DFT results

ScAlP2 (Pmm2) by r2SCAN+rVV10 → volume 20 Å³ per atom
YAl3Se6 (P2_1/m, monoclinic) by r2SCAN+rVV10 → volume 26 Å³ per atom
GeTeSe4 (P2_1/c, monoclinic) by r2SCAN+rVV10 → volume 28 Å³ per atom
FePtSi2 (Pmn2_1, orthorhombic) by r2SCAN → volume 14 Å³ per atom
BiAuHfTe4 (P-3m1, trigonal) by r2SCAN+rVV10 → volume 31 Å³ per atom
NbP2Se7 (Cccm, orthorhombic), NM calculation by r2SCAN+rVV10 → volume 25 Å³ per atom
CsPt2In (C2/c, monoclinic) by r2SCAN → volume 26 Å³ per atom
Ti3VB4 (Pm, monoclinic) by PBEsol → volume 10 Å³ per atom
BeBrF (Pbcm, orthorhombic) by rev-vdW-DF2 → volume 20 Å³ per atom
BaAl2Ge (P21/m) by r2SCAN → volume 25 Å³ per atom
YCo5 (P6/mmm, hexagonal) by r2SCAN → volume 14 Å³ per atom [expt.: volume = 14.02 Å³/atom (diffraction)]
HgGaAsPo (P3m1) by r2SCAN → volume 30 Å³ per atom
ZrFeRu2B2 (P-6m2, hexagonal) by r2SCAN → volume 13 Å³ per atom
boron subarsenide (B6As) by r2SCAN → volume 9 Å³ per atom
Ca5Fe6O14 (Cm) by r2SCAN → volume 14 Å³ per atom
Mg2MnNi4Sn (I4/mmm) by r2SCAN → volume 14 Å³ per atom